DFT results

Calculations on a neutral Se vacancy (site 2 of 4) in Mo4SSe4Te3 (Cm) (24-atom cell) with rVV10 yield a calculated energy gap between occupied and unoccupied states of 0.000 eV.

Calculations on Sr4SbAsBr2 (I-4m2) with HSE06 yield a formation energy of -1.70 eV atom⁻¹.

Calculations on a neutral Ta-on-W antisite in TaWS4 (R3m) (24-atom cell, from the pure elements) with rVV10 yield a formation enthalpy of -0.82 eV.

With PBEsol, we obtain for Ni_Pt (site 1 of 2) in D022 Pt3V (I4/mmm, no. 139) (site fraction 1/24) (remark: doubtful: the cells may be in different spin or electronic states, so their differences needn't come from the stated change) a density of states N(E) averaged over approximately E_F ± 0.4 eV of 0.963 states/eV per atom, a near-E_F spin polarization of 4.07 %, a total magnetic moment per cell of 1.019 μB and a maximum spin magnetic moment on a single atom of 0.605 μB.

Calculations on Cu3RhMg4 (P4/mmm, no. 123) with HSE06 yield a density of states N(E) averaged over approximately E_F ± 0.4 eV of 0.330 states/eV per atom.

Calculations on As_Se in Hg3Se2Cl2 (I2_13, no. 199) (site fraction 1/8) with r²SCAN yield a total magnetic moment per cell of 0.998 μB and a maximum spin magnetic moment on a single atom of 0.264 μB.

With AM05, we obtain for Au substituting for Co in SrCo2Al9 (P6/mmm) (1 in 4) a density of states N(E) averaged over approximately E_F ± 0.4 eV of 0.272 states/eV per atom.

Calculations on W2HfO8 (C2/m, no. 12) with r2SCAN+D3(BJ) (remark: doubtful) yield a directionally averaged hole effective mass (harmonic mean) of 3.592 m_e.

With HSE06, we obtain for the (100) surface of BaNiRuGe2 (I-4m2) (8.1 Å film) a density of states N(E) averaged over approximately E_F ± 0.2 eV of 0.335 states/eV per atom.

Calculations on ZrNb5Ir2 (P-4m2) with HSE12s yield a density of states N(E) averaged over approximately E_F ± 0.4 eV of 0.431 states/eV per atom.

With r2SCAN+D4, we obtain for As_Se in BiSeO (I4/mmm, no. 139) (site fraction 1/10) a calculated largest spacing between adjacent energy levels near the Fermi level of 0.330 eV and a calculated energy gap between occupied and unoccupied states of 0.000 eV.

Calculations on Zn substituting for Sn in 4H-SnS2 (P63mc) (1 in 8) with r²SCAN (remark: doubtful: it includes the strain energy of another functional's geometry) yield a ΔE_sub of 2.24 eV.

Calculations on PtMo2Ti3 (P4/mmm, no. 123) with PBEsol yield a density of states N(E) averaged over approximately E_F ± 0.2 eV of 0.936 states/eV per atom, a G_VRH of 43.25 GPa, a Young's modulus (Voigt–Reuss–Hill average) of 120.9 GPa, a c11 of 258.1 GPa, a c12 of 178.2 GPa and a c13 of 147.1 GPa.

Calculations on PtNi5W2 (Fmmm, no. 69) (two dopants in close proximity) with r2SCAN+SOC yield a density of states N(E) averaged over approximately E_F ± 0.4 eV of 0.379 states/eV per atom.

Calculations on TiMo2Si2Ge4 (C2) with r2SCAN-L (remark: doubtful: it includes the strain energy of another functional's geometry) yield a ΔH_mix relative to TiMo2Ge6 (C222) and TiMo2Si6 (C222) of 27.39 meV/atom.

With r²SCAN, we obtain for Si substituting for Ga in Sc2Cu3Ga (R-3m) (1 in 4) a density of states N(E) averaged over approximately E_F ± 0.4 eV of 0.667 states/eV per atom.

With TM, we obtain for a neutral Se vacancy (site 4 of 4) in Pt5S5Se4Te (P3m1) (45-atom cell) a density of states N(E) averaged over approximately E_F ± 0.4 eV of 0.284 states/eV per atom.

Calculations on Sn4Au3CuSr2 (P1, no. 1) with SevenNet-0 (machine-learned potential) yield a B_0 of 55 GPa.

With LDA, we obtain for Nb2CuCS2 (P3m1) a density of states N(E) averaged over approximately E_F ± 0.4 eV of 0.292 states/eV per atom.

Calculations on a (10-10)-cut slab of Nb2YB6 (~14 Å slab cut parallel to {11-20} of the hexagonal parent structure, with Ta occupying the outermost Nb sites) with TM yield a calculated bandgap of 0.00 eV.

Calculations on Au_In in delafossite InAgO2 (R-3m, no. 166) (site fraction 1/7) with SevenNet-0+D3(BJ) (machine-learned potential) yield a ΔE_sub of 4.63 eV.

Calculations on the (10-10) surface of LaIr (P63/mmc) (7.7 Å film) with HSE06 yield a calculated bandgap of 0.00 eV.

Calculations on Mn substituting for Co in CoCu2Al2 (I4mm) (1 in 5) with PET-OMat-S (machine-learned potential) yield a ΔE_sub of 0.52 eV.

Measurements on Bi2Te2S (R-3m) find a band gap of 0.22 eV (polycrystal, from the Seebeck coefficient against temperature). Calculations on Bi2Te2S (C2/m, no. 12) with LDA (remark: doubtful: the gap is so narrow that the bands may be crossed or inverted) yield a calculated bandgap of 0.11 eV.

Calculations on NiCaBa (P2_1/m, no. 11) with PBEsol yield a G_VRH of 7.44 GPa, a Young's modulus (Voigt–Reuss–Hill average) of 19.61 GPa, a Voigt-Reuss-Hill Poisson ratio ν_VRH of 0.318, an isotropic aggregate V_P of 2.651 km/s, a speed of sound (shear waves, polycrystal) of 1.370 km/s and a θ_D from the mean sound velocity of 142.4 K.

Calculations on H_N (site 4 of 4) in Ti4Hf3N7 (R-3m, no. 166) (with 4.76% hydrogen) with PBEsol yield a density of states N(E) averaged over approximately E_F ± 0.4 eV of 0.364 states/eV per atom.

With HSE06, we obtain for Sb_In⁰ (next to 4 Sb) in Al2In2AsSb3 (P3m1, no. 156) (periodic cell with 32 atoms) a calculated energy gap between occupied and unoccupied states of 0.000 eV.

With HSE12s, we obtain for Bi_Sb in AuNa2Rb3Sb2 (R-3m, no. 166) (site fraction 1/8) a calculated largest spacing between adjacent energy levels near the Fermi level of 1.212 eV and a calculated energy gap between occupied and unoccupied states of 1.212 eV.

Calculations on NbTaSr2O6 (P4/mmm, no. 123) with PBEsol+DMFT yield a largest lasting magnetic moment of any d shell in the paramagnetic regime of 0.270 μB and a max. d-shell μ_inst of 1.546 μB.

Calculations on the GaY3Se2(010) surface (Immm, no. 71) (film 14.4 angstroms in thickness) with optPBE-vdW yield a calculated bandgap of 0.00 eV.

Calculations on InAg6Sr2 (P-3m1, no. 164) with HSE06 yield a density of states N(E) averaged over approximately E_F ± 0.4 eV of 0.375 states/eV per atom.

With HSE06, we obtain for BiU2N2 (I4/mmm, no. 139) a magnetic moment of 0.67 μB per atom.